Computed values

tetragonal Ta₄V₂FeRu in P4/mmm, 2 + 2 superlattice; DFT (PBEsol) (remark: doubtful); magnetocrystalline anisotropy energy (positive for an easy axis): -0.041 meV/atom
trigonal MgZnO₂ in P3m1, 1 + 1 superlattice; r2SCAN+rVV10; mean atomic volume: 11.7 Å^3/atom
cubic Ba₄Mg₃Cd in Im-3m; PBEsol+D3(BJ); DOS near EF (about ±0.4 eV): 0.960 states/eV per atom
tetragonal MgAlY₆C₂ in P4/mmm, 1 + 1 superlattice; BLYP; DOS near EF (about ±0.4 eV): 0.743 states/eV per atom
ZrNbAl in P4/nmm; DFT-LDA; calculated energy band gap: 0.00 eV
rhombohedral LiSmTe₂ in R-3m; r2SCAN meta-GGA; mean atomic volume: 30.4 Å^3/atom
cubic Pd₂AuSn in Fm-3m; SCAN; DOS near EF (about ±0.4 eV): 0.376 states/eV per atom
monoclinic Zr₂Ti₂TeSSe₆ in Pm, 2 + 2 superlattice; rev-vdW-DF2; ΔEf: -1.22 eV per atom
LaFeGe in P4/nmm; HSE06 hybrid DFT; stiffness matrix element C33: 48.96 GPa; stiffness matrix element C44: 17.87 GPa; highest Γ-point phonon frequency of the simulation cell: 283.0 cm-1; Poisson's ratio (Hill): 0.257; longitudinal wave velocity of the polycrystalline aggregate: 3.801 km/s; transverse elastic wave velocity in the polycrystal: 2.174 km/s
tetragonal Y₃ZrIr₂Rh₂ in P4/mmm, 4 + 4 superlattice; DFT (PBEsol); ΔEf: -0.80 eV per atom
tetragonal scheelite bismuth vanadate in I4₁/a; r2SCAN meta-GGA; median photon energy of the optical transitions: 5.908 eV
tetragonal nickel oxide in P4₂/mmc; r2SCAN meta-GGA; B0: 215 GPa [observed: NiO (rhombohedrally distorted rock salt, Fm-3m): bulk modulus = 170.4 GPa (single crystal, single-crystal x-ray diffraction under pressure)]
tetragonal aluminum arsenide in P4₂/mnm; r2SCAN+D4; threshold energy for strong absorption (10 per micrometer): 3.109 eV; reflectance at 589 nm: 27.05 %; optical constant n at 589 nm: 3.167; imaginary part of the refractive index at 589 nm: 0.004; optical constant n at 193 nm: 1.666; imaginary part of the refractive index at 193 nm: 2.733 [observed: AlAs (F-43m): refractive index = 3.11 (at 633 nm)]
monoclinic CsKCAs₂ in C2/m, 4 + 4 superlattice; r2SCAN meta-GGA (remark: doubtful); conduction-band effective mass: 1.29 mₑ
LaAg2AlPb in I4mm, 1 + 1 superlattice; SCAN (remark: doubtful: it includes the strain energy of another functional's geometry); ΔEf: -0.44 eV per atom
chalcopyrite CdSiAs2 in I-42d; HSE06 hybrid DFT; calculated energy band gap: 1.48 eV [observed: band gap = 1.6 eV]
orthorhombic InAl₂PSb₂ in Imm2; PET-OMat-S (machine-learned potential); B0: 52 GPa
trigonal silver aluminum sulfide in P3m1; PET-OMat-S (machine-learned potential); mean atomic volume: 18.7 Å^3/atom [observed: volume = 18.14 Å³/atom (diffraction)]
BaSrAu2As2 in P-3m1, 1 + 1 superlattice; r2SCAN meta-GGA; mean atomic volume: 26.1 Å^3/atom
Ba2MgCu3Sb4 in P-4m2; PET-OMAD-S (machine-learned potential); ΔEf: -0.55 eV per atom
Cu6InSn in P4/mmm, 1 + 1 superlattice; r2SCAN+D3(BJ) (remark: doubtful: it includes the strain energy of another functional's geometry); ΔEf: 0.03 eV per atom
trigonal Ga₂AlInSe₂S₂ in P3m1, 1 + 1 superlattice; SevenNet-0+D3(BJ) (machine-learned potential); stiffness matrix element C44: 8.07 GPa; Poisson's ratio (Hill): 0.266
orthorhombic TiMnV₄Mo₂ in Pmmn, 2 + 2 superlattice; r2SCAN meta-GGA; ΔEf: -0.02 eV per atom
AgAu in P4/nmm, 2 + 2 superlattice; r2SCAN meta-GGA (remark: doubtful: the cells may differ in a second way, such as a distortion that only some of them made, so their differences needn't come from the stated change); mean nearest-neighbour distance: 2.846 Å; lattice parameter a: 3.449 Å; c lattice constant: 5.925 Å; avg. distance from Au to its 8 NNs: 2.856 Å; avg. distance from Ag to its 8 NNs: 2.851 Å